ZrHfGe2O8 (Pm, monoclinic) by PBE -> hole mass (harmonic mean over directions) 2.812 m_e
TaHf4C5 (I4/mmm, tetragonal) by PBEsol -> density of states within about 0.2 eV of the Fermi level 0.184 states/eV per atom
Ir2MoWO8 (Pmmm, orthorhombic) by PBE -> volume 11.3 Å³/atom
Ge2SbGaTe5 (P3m1, trigonal), (0001)-plane biaxial strain: -1.2% by r2SCAN (remark: doubtful: the k-mesh, or the interpolation on it, may be too coarse) -> density of states within about 0.2 eV of the Fermi level 0.286 states/eV per atom
PbAg2Ba (R-3m, rhombohedral) by PBE -> density of states within about 0.2 eV of the Fermi level 0.307 states/eV per atom, mean Fermi velocity 6.792 10⁵ m/s
YAl2 (Fd-3m) by PBE (remark: without LO-TO splitting) -> highest zone-center phonon frequency 391 cm-1
Zr4C3 (R-3m, rhombohedral) by PBE+D3(BJ) -> density 6.533 g/cm³, mean distance to the nearest neighbour 2.274 Å, lattice constant a 3.323 Å, lattice constant c 31.97 Å, mean distance from the Zr site to its first shell of neighbours 2.321 Å
InGa3P3As (Cm), -2% biaxial strain in the (001) plane by GFN1-xTB (tight binding) -> energy relative to the unstrained cell 6.879 meV/atom, mean in-plane stress, positive in tension -2.407 GPa
ZnCa5O6 (P-6m2, hexagonal) by r2SCAN -> volume 15.7 Å³/atom
SnAgCoMn (F-43m, cubic) by LDA -> net magnetic moment 0.97 μB/atom
YV5Al7 (Imm2) by PBE -> formation energy -0.23 eV/atom
C15 Ni2La (Fd-3m, cubic) by r2SCAN -> volume 16.3 Å³/atom; vs experiment: volume = 16.29 Å³/atom (diffraction)
SiGe (P3m1, trigonal), (0001)-plane biaxial strain: +0.75% by GFN1-xTB (tight binding) -> energy relative to the unstrained cell 1.216 meV/atom, mean in-plane stress, positive in tension 1.128 GPa
Ga5P2AsSb2 (Cm), -1.5% uniaxial strain along [001] by SevenNet-0 (machine-learned potential) -> energy relative to the unstrained cell 1.180 meV/atom, uniaxial stress, positive in tension -1.014 GPa
NbTaLi2S6 (R3, rhombohedral) by PBE0@PBE -> theoretical band gap 2.36 eV
C40 VGe2 (P6_422, hexagonal) by PBE -> volume 14.8 Å³/atom